| Compound | Symmetry | System | Functional | Remark | Result | observed |
|---|---|---|---|---|---|---|
| CaZn2As2 | P-3m1 | - | PET-OMAD-S (machine-learned potential) | - | stiffness matrix element C44 26.88 GPa; ν$_H$ 0.262; longitudinal sound speed in the polycrystalline material 4.577 km/s; polycrystalline transverse sound velocity 2.600 km/s; Debye temperature from elastic constants 315.2 K | - |
| 4H-tin(IV) sulfide | - | at 6 GPa | r2SCAN+D3(BJ) | without LO-TO splitting | highest-frequency Γ mode without LO–TO splitting 385 cm⁻¹ | SnS2 (P-3m1) at ambient pressure: highest zone-centre phonon = 339 cm⁻¹ (single crystal, room-temperature far-infrared reflectivity) |
| MgCd2HgS4 | Pm | +2.4% uniaxial strain along [001] | MS-PBEl | - | energy difference ΔE with respect to the unstrained lattice 2.189 meV atom⁻¹; applied uniaxial stress (σ > 0 for tension) 1.256 GPa | - |
| Mg$_2$Ge$_4$Te$_3$Se$_3$ | Cm | - | r²SCAN | - | volume per atom 25.2 A^3/atom | - |
| TiIr$_4$Al$_3$ | I4/mmm | - | PET-OMat-S (machine-learned potential) | - | G$_{Hill}$ 107.1 GPa; E$_{Hill}$ 277.2 GPa; stiffness matrix element C11 350.5 GPa; stiffness matrix element C12 161.6 GPa; stiffness matrix element C13 173.4 GPa; stiffness matrix element C33 309.1 GPa | - |
| TiRh$_2$NiB | P4/mmm | - | LDA | - | magnetization M 0.11 μB per atom | - |
| Sc$_2$PdAu | Fm-3m | - | WC | - | ΔE$_f$ -0.88 eV per atom | - |
| La3Y3InGa2Ge3 | C2 | -3% biaxial strain in the (001) plane | r²SCAN | - | volume per atom 25.1 A^3/atom | - |